crystal & symmetry & case & functional & remark & result & experimental value \\
\hline
CdMgS$_2$ & Pna2$_1$, orthorhombic & chlorine replacing sulfur & the study of a defect in HSE06 (with r2SCAN+rVV10's lattice and size correction) & - & ionisation energy of the Cl donor (E$_{CBM}$ − E$_D$) from HSE06 0.11 eV; defect acceptor charge transition level (CTL) relative to E$_V$ from the HSE06 hybrid functional 3.26 eV; min(E$_T$ − E$_V$, E$_C$ − E$_T$) for the deepest defect level in HSE06 0.11 eV & - \\
TiAu & Cmcm & - & r2SCAN meta-GGA & - & heat of formation -0.39 eV per atom & - \\
Sn$_3$Ca$_9$Na$_2$O$_4$(0 1 0) & Cmmm, orthorhombic & - & RPBE & - & ΔE_N (RPBE) 0.41 eV & - \\
BaLa2Fe2O7 & P42/mnm & - & r2SCAN+U & - & ρ 6.55 g/cc; decomposition energy ΔE$_d$ (compound minus competing phases) -16 meV per atom & - \\
CoLiC$_4$O$_4$ & P-43m, cubic & - & r2SCAN meta-GGA & - & heat of formation -0.85 eV per atom & - \\
Al$_2$MgCaLi$_2$N$_4$(1 0 2) & P2$_1$, monoclinic & - & r2SCAN meta-GGA & - & E$_{vac}$ − E$_{VBM}$ 3.70 eV & - \\
Mg3WO6 & Ia-3 & ion: O, by: vacancy, directions: 1 & r2SCAN (on a learned potential's structures, which DFT didn't relax again where its forces were small, with any size correction from that potential's own relaxations) & - & diffusion barrier of oxygen vacancies along the easiest route 1.25 eV & - \\
Fe$_5$YGe & P4/nmm, tetragonal & - & r2SCAN meta-GGA & - & elastic shear modulus 44 GPa; Young's modulus E 117 GPa & - \\
PbZn5S6 & C2/m & - & r2SCAN+rVV10 & - & ρ 4.84 g/cc; decomposition energy ΔE$_d$ (compound minus competing phases) 35 meV per atom; atomisation energy per atom 3.39 eV per atom & - \\
RuTl$_7$P$_8$O$_{16}$F$_{16}$ & C2/m, monoclinic & - & r2SCAN+rVV10 & the magnetic order is undecided & maximum atomic magnetic moment μ$_{max}$ 2.34 Bohr magnetons; μ_0M_s 0.05 T; E(lowest non-FM order) − E(FM) 0.0 meV per magnetic atom & - \\
W$_3$CsS$_7$ & C2, monoclinic & - & r2SCAN+rVV10 & - & elastic shear modulus 20 GPa; Young's modulus E 50 GPa & - \\
LaI$_2$Cl(0 1 0) & Cmcm, orthorhombic & - & r2SCAN+rVV10 & - & E$_{vac}$ − E$_{VBM}$ 6.77 eV & - \\
In$_5$Cd$_2$LiAs$_4$Te$_4$ & P-42$_1$m, tetragonal & - & r2SCAN meta-GGA & - & volume per atom 31.1 Å³ per atom & - \\
Pd$_4$IrSb$_5$(1 1 2) & C2/c, monoclinic & - & r2SCAN meta-GGA & - & work function φ 4.63 eV & - \\
CdSb$_2$O$_4$ & P4$_2$/mbc, tetragonal & - & r2SCAN meta-GGA & - & magnetic moment per atom 0.00 Bohr magnetons per atom & - \\
AlGa$_3$P$_4$ & P-43m, cubic & - & r2SCAN meta-GGA & - & ρ 3.68 g/cc; decomposition energy ΔE$_d$ (compound minus competing phases) 3 meV per atom; atomisation energy per atom 3.79 eV per atom & - \\
RbMoReO7 & Cmc21 & - & r2SCAN+U+rVV10 & - & ρ 5.36 g/cc; decomposition energy ΔE$_d$ (compound minus competing phases) 31 meV per atom & - \\
orthorhombic PtSi & - & - & r2SCAN+rVV10 & - & elastic shear modulus 79 GPa; Young's modulus E 210 GPa & - \\
Zn$_8$P$_2$SeS$_3$Br$_2$ & P-4, tetragonal & - & HSE06 hybrid DFT & - & computed VBM–CBM gap 2.78 eV & - \\
B2 HgLi & - & - & r2SCAN meta-GGA & - & heat of formation -0.38 eV per atom & formation enthalpy -87 kJ/mol, or -0.451 eV/atom (291 K, thermochemical data quoted from Bichowsky and Rossini) \\
Sr2HfO4 & P42/ncm & - & DD-r2SCANH with spin-orbit coupling & - & minimum direct energy gap less the fundamental gap with the dielectric-dependent hybrid DD-r²SCANH 0.04 eV & - \\
Mg$_3$Sc$_4$Si$_2$ & P2/m, monoclinic & - & r2SCAN meta-GGA & the magnetic order is undecided & maximum atomic magnetic moment μ$_{max}$ 0.06 Bohr magnetons; μ_0M_s 0.01 T; abs(P(E$_F$)) 2 % & - \\
orthorhombic LiLaNd3AlO8 & Amm2 & - & r2SCAN meta-GGA & - & ρ 7.00 g/cc; decomposition energy ΔE$_d$ (compound minus competing phases) 9 meV per atom & - \\
Ca$_{12}$Te$_4$O$_{25}$ & P1, triclinic & - & r2SCAN meta-GGA & - & magnetic moment per atom 0.00 Bohr magnetons per atom & - \\
Ga$_2$YSr$_2$S$_6$F & P-42$_1$m, tetragonal & - & r2SCAN+rVV10 & - & ρ 3.40 g/cc; decomposition energy ΔE$_d$ (compound minus competing phases) 193 meV per atom; atomisation energy per atom 4.69 eV per atom & - \\
La2TiVO6 & P21/c & - & r2SCAN meta-GGA & - & volume per atom 12.3 Å³ per atom & - \\
KVO$_4$H$_2$ & P2$_1$2$_1$2$_1$, orthorhombic & - & r2SCAN meta-GGA & - & stabilization energy due to electron self-trapping 1.61 eV; separation between the self-trapped electron level and the bottom of the conduction band 3.53 eV; depth of the self-trapped electron level on V 3.53 eV & - \\
Mo$_6$Ti$_{12}$CsN$_{21}$ & P-31m, trigonal & - & r2SCAN meta-GGA & - & volume per atom 11.3 Å³ per atom & - \\
Y$_2$Cu$_2$O$_3$HSeS & R3m, rhombohedral & - & r2SCAN+D4 & - & volume per atom 14.7 Å³ per atom & - \\
Ni$_3$LuB$_2$(0 0 1) & Cmmm, orthorhombic & non-spin-polarized & r2SCAN meta-GGA & - & surface energy per unit area 2.08 J m⁻² & - \\
Y$_8$AlSi$_2$O$_{20}$As & P1, triclinic & - & r2SCAN meta-GGA & - & volume per atom 12.8 Å³ per atom & - \\
SnK$_2$S$_3$ & P-1, triclinic & - & GGA-PBEsol & - & Wulff-averaged surface energy 0.16 J m⁻²; fraction of the Wulff shape covered by the predominant {hkl} family 19 %; Wulff shape flatness 1.34; elongation of the equilibrium crystal shape 1.31; ECS sphericity 0.87; E$_{form}$ (5 nm NP) -0.886 eV per atom & - \\